Computed values

| compound | space group | case | observed | method | remark | result |
|---|---|---|---|---|---|---|
| monoclinic CoRhPtAl4 | #12 | - | - | DFT-PBEsol | - | electronic density of states near the Fermi level (within about 0.4 eV) 0.347 states/eV per atom; ΔE_mix vs. R-3m Co2PtAl4 and R-3m Rh2PtAl4 5.920 meV atom⁻¹ |
| hexagonal Ti6RuAlC4 | #187 | neutral Ti vacancy defect (Vac_{Ti}) (site 3 of 3), periodic cell with 48 atoms | - | DFT-HSE06 | - | electronic density of states near the Fermi level (within about 0.4 eV) 0.308 states/eV per atom |
| Sc2ZrAl5 | I4/mmm | neutral Zr interstitial, 32-atom cell | - | DFT-PBEsol | doubtful: it relaxed to a cell whose proportions differ from the given one's by over 8% | electronic density of states near the Fermi level (within about 0.4 eV) 0.566 states/eV per atom |
| CaTiF6 | Fm-3m | (110) surface, 11.6 Å film | - | BEEF-vdW | - | ionization energy 9.06 eV |
| monoclinic Bi4P4Te3S | #6 | - | - | DFT-HSE06 | doubtful: it includes the strain energy of another functional's geometry | ΔE_mix vs. Pnma BiPTe and Pnma BiPS 13.06 meV atom⁻¹ |
| LaVO4 | P21/c | Cd substituting for V, 1 in 4 | undoped LaVO4 (monoclinic monazite, P21/c): band gap 3.4 eV (powder, 300 K, diffuse reflectance) | DFT-r2SCAN | doubtful | calculated maximum gap around the Fermi energy 1.671 eV |
| tetragonal ordered Zr0.5Ti0.5Fe | #123 | Ti-site Mg (Mg_{Ti}), substituted fraction x = 1/8 | - | DFT-PBEsol | doubtful | ΔE_sub 1.46 eV |
| monoclinic ZrSn2SSe5 | #8 | - | - | HSE06+D3 | - | lattice constant a 14.19 Å; b 3.782 Å; length of lattice vector c 9.221 Å; crystallographic density Dx 5.307 g/cc; average nearest-neighbor distance ⟨dNN⟩ 2.631 Å; β (conventional cell) 107.1 deg |
| Mn3Ga2Al | Cmmm | - | - | DFT-PBEsol | - | longitudinal sound speed in the polycrystalline material 6.005 km s⁻¹; polycrystalline shear wave velocity 3.364 km s⁻¹; Debye temperature derived from elastic moduli 477.3 K |
| orthorhombic Cd2OSe(110) surface | #36 | 10.8-Å-thick slab | - | r²SCAN+D3(BJ)-ATM | doubtful: the cells may differ in a second way, such as a distortion that only some of them made, so their differences needn't come from the stated change | electron affinity χ 4.76 eV |
| rock-salt InP | Fm-3m | - | - | PBEsol+SOC | - | electronic density of states near the Fermi level (within about 0.4 eV) 0.491 states/eV per atom |
| Ca2RhAl3 | R-3m | neutral Rh-on-Al antisite, 24-atom cell | - | DFT-r2SCAN | - | average displacement of first-nearest-neighbor atoms away from the defect site -0.010 Å; maximum host-atom displacement 0.169 Å |